First-principles data

Q: What does LDA give for Cs2Pb2BrCl5 (I4/mmm, No. 139)?
A: The reciprocal of the direction-averaged inverse hole effective mass is 0.162 m0.

Task: estimate the PBE+D3(BJ) result for SnSSe (P21/m, No. 11).
Answer: theoretical smallest valence-to-conduction band gap at the same k-point 0.862 eV

Q: What does PBEsol+D3(BJ) give for an atomically thin sheet of BiBr3 (C2/m, No. 12) (1-layer slab)?
A: The E_vac − E_VBM is 7.16 eV.

Task: estimate the rev-vdW-DF2 result for the (110) surface of TaTi (Pm-3m) (9.3 Å film) (remark: doubtful: it includes the strain energy of another functional's geometry).
Answer: specific surface energy 2.16 J/m²

Q: What does PBE give for monoclinic LiYO2 (P21/c)?
A: The a is 6.248 Å, the unit-cell edge length b is 6.130 Å and the lattice parameter c is 6.347 Å.
Experiment gives LiYO2 (P21/c) a = 6.116, b = 6.189, c = 6.197 Å (structure determination, on the paper's own axes).

Task: estimate the PBEsol result for neutral zinc on the tellurium site (4-fold site) in Hg2ZnTe3 (C2, No. 5) (24-atom supercell, -2% in-plane biaxial strain, (100)-oriented in the ordered crystal's frame).
Answer: mean radial shift ⟨Δr⟩ of the defect's first neighbours (negative if inward) -0.076 Å and largest displacement of a host atom 0.236 Å

Q: What does PET-OMat-S (machine-learned potential) give for Mg2Y4Ni2CuAg (Amm2, No. 38)?
A: The atomic volume is 21.7 Å³ per atom.

Q: What does PBEsol give for a neutral vacant tungsten site in W2B (I4/mcm, No. 140) (24-atom supercell at -2% (001) epitaxial strain)?
A: The density of states N(E) averaged over approximately E_F ± 0.4 eV is 0.474 states/eV per atom.

Task: estimate the PBE0@PBE result for the (010) surface plane of InGaN2 (Pmc21, No. 26) (11.7 Å thick film).
Answer: electron affinity χ 4.15 eV

Task: estimate the WC result for an indium substitutional on tungsten in a sheet of WSeTe (site fraction 1/12).
Answer: WF 4.79 eV

Q: What does r²SCAN give for a (010) film of TiSi (about 9 Å thick, with C for the outermost Si)?
A: The WF is 2.81 eV.

Task: estimate the r2SCAN+D3(BJ) result for an atomically thin sheet of Hf2S2SeTe (Pm, No. 6) (1-layer slab).
Answer: E_vac − E_VBM 5.15 eV